Within r2SCAN0, TcKRb2O4 in I-4, tetragonal (at 10 GPa) is found to have a calculated band gap of 3.42 eV.
MoC in Cmcm, orthorhombic (at 12 GPa) was studied in r²SCAN, where its D(E) averaged from about 0.2 eV below to about 0.2 eV above EF equals 0.449 states/eV per atom and its average Fermi velocity equals 6.288 10⁵ m/s.
Within PBEsol, MoMgBr6 in R-3, rhombohedral (remark: without LO-TO splitting) is found to have a highest phonon wavenumber at q = 0 (without LO–TO splitting) of 240 cm⁻¹.
Within PBEsol, stannite SnCdCu2Te4 is found to have a calculated band gap of 0.00 eV.
ordered AlP0.8As0.2 in I-4m2, tetragonal was studied in MS-B86bl, where its reciprocal of the direction-averaged inverse hole effective mass equals 0.385 m_e.
Within HSE06, Ga5Al3P8 in R3m is found to have a calculated minimum vertical band gap of 2.627 eV and a reciprocal of the direction-averaged inverse hole effective mass of 0.317 m_e.
Within r²SCAN, quaternary Heusler MnCoNiSn in F-43m (-0.5% biaxial strain in the (001) plane) is found to have a calculated band gap of 0.00 eV.
Within LDA, ZnCuPdLa in R3m, rhombohedral (-3.6% equibiaxial strain in (11-20)) is found to have a D(E) averaged from about 0.2 eV below to about 0.2 eV above EF of 0.573 states/eV per atom and an average Fermi velocity of 4.890 10⁵ m/s.
As measured, SnO2 (P42/mnm) has a volume of 11.92 Å³/atom (diffraction). cubic SnO2 in Pa-3, cubic was studied in MS-PBEl, where its volume per atom equals 11.3 Å^3/atom.
Within B1WC, hexagonal-diamond Ge in P63/mmc is found to have a calculated minimum vertical band gap of 0.524 eV.
Within r²SCAN, Zr3Zn2Sn in P4/mmm is found to have a lattice constant a of 3.120 angstrom, a c of 12.10 angstrom, a mass density of 7.376 g/cc, a ⟨dNN⟩ of 2.922 angstrom and a mean interatomic distance between tin and its 12 nearest neighbouring atoms of 3.170 angstrom.
Within r²SCAN, AlAuNb in P-6m2, hexagonal (at the lattice parameters of HfAuAl) (remark: without LO-TO splitting) is found to have a highest phonon wavenumber at q = 0 (without LO–TO splitting) of 317 cm⁻¹.